We ran PBE on ZnIn$_2$GeO$_6$ (#187) and found that its shear modulus (Hill average) is 40.13 GPa, its Young's modulus (Hill average) is 108.7 GPa, its elastic constant C11 is 207.6 GPa, its elastic constant C12 is 144.0 GPa, its elastic constant C13 is 95.27 GPa and its elastic constant C33 is 120.8 GPa.

When HfAsI (#156) is calculated with LDA, the hole mass (harmonic mean over directions) is 0.907 m_e.

When MnCoPd$_3$Ni$_3$ (#115) (-2% (001) biaxial strain) is calculated with PBE, the lattice constant a is 3.654 Å, the lattice constant c is 7.700 Å, the density is 9.841 g/cm³, the mean distance to the nearest neighbour is 2.562 Å, the shortest distance from Pd to its first shell of neighbours is 2.579 Å and the longest distance from Pd to its first shell of neighbours is 2.769 Å.

When Li$_2$Co$_3$SbO$_8$ (#166) is calculated with PBE+U, the lattice constant a is 5.776 Å and the lattice constant c is 14.54 Å.

When alpha-GeTe (+1.6% (11$\bar{2}$0) biaxial strain) is calculated with WC (remark: doubtful: the gap is so narrow that the bands may be inverted), the hole mass (harmonic mean over directions) is 0.139 m_e. As measured, GeTe (R3m) has a hole mass of 0.3 m_e (2e+20 carriers per cm³, density-of-states).

We ran HSE06@PBE on In$_2$AlN$_3$ (#164) and found that its calculated band gap is 1.86 eV.

When hcp Ag (#194) is calculated with r2SCAN, the density of states within about 0.2 eV of the Fermi level is 0.271 states/eV per atom and the mean Fermi velocity is 13.59 10⁵ m/s.

When NiVNb2O8 (Cm) is calculated with PBE+U, the volume is 11.6 Å³ per atom.

When NiAgIn (#156) (fixed NiCuIn cell) is calculated with PBE, the density of states within about 0.2 eV of the Fermi level is 0.416 states/eV per atom.

When Ba$_2$TiSnO$_6$ (#123) (-2.4% (100) biaxial strain) is calculated with PBE, the energy relative to the unstrained cell is 15.82 meV/atom and the mean in-plane stress, positive in tension is -8.048 GPa.

We ran PBEsol on SnSi3C2Ge2 (Pmm2) (-1.2% biaxial strain in the (100) plane) and found that its lattice constant a is 3.811 Å, its lattice constant b is 6.376 Å, its lattice constant c is 5.282 Å, its density is 4.816 g/cm³, its mean distance to the nearest neighbour is 2.068 Å and its shortest distance from C to its first shell of neighbours is 1.888 Å.

We ran PBE+D3(BJ) on TaMo$_3$S$_8$ (#187) and found that its volume is 17.7 Å³ per atom.

When cubic perovskite PbZrO$_3$ is calculated with r2SCAN, the mean electron effective mass is 0.29 electron masses.

When Al$_3$As$_2$Sb (#156) (+0.5% (10$\bar{1}$0) biaxial strain) is calculated with PET-OMat-S (machine-learned potential), the energy relative to the unstrained cell is 0.495 meV/atom and the mean in-plane stress, positive in tension is 0.611 GPa.

When InTe (I4/mcm) is calculated with LDA, the lowest optical phonon at the zone centre (negative if imaginary) is -39.84 cm⁻¹.

When LiSbS$_2$ (#15) is calculated with r2SCAN+D3(BJ) (remark: doubtful: the gap is so narrow that the bands may be crossed or inverted), the calculated smallest direct gap is 0.165 eV.

We ran PBE+D3(BJ) on HfNbSn$_2$S$_8$ (#8) and found that its volume is 21.7 Å³ per atom.

When PbF$_2$ (#19) is calculated with TPSS, the calculated band gap is 4.36 eV. Experimentally, PbF2 (phase not stated) has a band gap of 5.8 eV (300 K).

When Sb$_2$OSe$_2$ (#129) is calculated with MACE-MPA-0+D3(BJ) (machine-learned potential), the formation energy is -0.66 eV per atom.

We ran PBE+rVV10L on SnSi$_4$Ge$_5$ (#8) ([001] axis strained uniaxially by +1.6%) (remark: doubtful: the gap is so narrow that the bands may be inverted) and found that its mean electron effective mass is 0.28 electron masses.

When TiTaO$_4$ (#166) is calculated with PBEsol, the formation energy is -2.77 eV per atom.

When rhombohedral InSe is calculated with PET-MAD-S 1.6+D3(BJ) (machine-learned potential), the volume is 29.3 Å³ per atom.

When Cd$_5$ZnTe$_6$ (#156) (biaxially strained by +2.25% in the (11$\bar{2}$0) plane, cell otherwise fixed) is calculated with bond-order (force field), the energy relative to the unstrained cell is 9.061 meV/atom and the mean in-plane stress, positive in tension is 1.874 GPa.

When LaTa3O9 (C2/m) (+1.6% uniaxial strain along [001]) is calculated with HSE06@PBE, the calculated smallest direct gap is 4.361 eV.

When CdCuO$_2$ (#160) is calculated with PBE, the density of states within about 0.2 eV of the Fermi level is 0.795 states/eV per atom, the mean Fermi velocity is 1.810 10⁵ m/s and the largest spin moment on one atom is 0.331 μB.

When Sb$_2$O$_5$ (#65) is calculated with PBEsol, the lattice constant a is 3.936 Å, the lattice constant b is 12.88 Å, the lattice constant c is 3.818 Å, the density is 5.551 g/cm³ and the mean distance to the nearest neighbour is 1.945 Å. Measurements on Sb2O5 (C2/c) find a density of 6.7 g/cm³.

When Ta4Nb3C7 (R-3m) is calculated with PET-MAD-S 1.6 (machine-learned potential), the formation energy is -0.72 eV per atom.

When TaMo (#166) is calculated with PBEsol, the volume is 16.9 Å³ per atom.

We ran PET-OMat-S (machine-learned potential) on FeCoB$_2$ (#11) (+1.2% (010) biaxial strain) and found that its volume is 8.0 Å³ per atom.

We ran PBE on CdZnSb4 (F222) and found that its density is 6.010 g/cm³, its mean distance to the nearest neighbour is 2.802 Å, its lattice constant a is 4.973 Å, its lattice constant b is 11.96 Å, its lattice constant c is 12.35 Å and its mean distance from the Sb site to its 4 nearest neighbours is 2.866 Å.

When Au$_2$Cu$_2$In$_3$Sn (#25) (-2% (010) biaxial strain) is calculated with PBE, the volume is 20.3 Å³ per atom.

We ran PBE on MnRuAs (P-62m) and found that its net magnetic moment is 1.32 μB per atom. Experiment gives MnRuAs (P-62m) a net moment of 1.32 μB/atom (from the saturation magnetisation).